{"compound": "β-GaSe", "space_group": "P6_3/mmc", "method": "PBE+D3(BJ)", "atomic volume [Å³/atom]": 24.5, "experimental value": "volume 24.13 Å³/atom (diffraction)"}
{"compound": "cubic Nb3Rh", "space_group": "Pm-3n", "system": "-1.5% [110] uniaxial strain", "method": "PET-OMAD-S (machine-learned potential)", "atomic volume [Å³/atom]": 16.6, "experimental value": "unstrained Nb3Rh (Pm-3n): volume 16.73 Å³/atom (diffraction)"}
{"compound": "orthorhombic TiSiO4", "space_group": "Pmmm", "system": "pressure: 5 GPa", "method": "DFT (PBEsol)", "atomic volume [Å³/atom]": 9.0}
{"compound": "tetragonal RuRhTi2", "space_group": "P4/mmm", "method": "DFT (PBE)", "atomic volume [Å³/atom]": 14.8}
{"compound": "Lu2CH2", "space_group": "I-4m2", "method": "DFT (PBEsol)", "atomic volume [Å³/atom]": 19.3}
{"compound": "rhombohedral Fe5Ni", "space_group": "R-3m", "system": "under biaxial strain of -1.6% in the (11-20) plane", "method": "MACE-MPA-0 (machine-learned potential)", "atomic volume [Å³/atom]": 13.7}
{"compound": "orthorhombic Ti4VCN4", "space_group": "Immm", "method": "PET-OMAD-S (machine-learned potential)", "atomic volume [Å³/atom]": 9.2}
{"compound": "rhombohedral Ga7N2P5", "space_group": "R3m", "system": "under biaxial strain of +0.5% in the (0001) plane", "method": "DFT-LDA", "atomic volume [Å³/atom]": 17.4}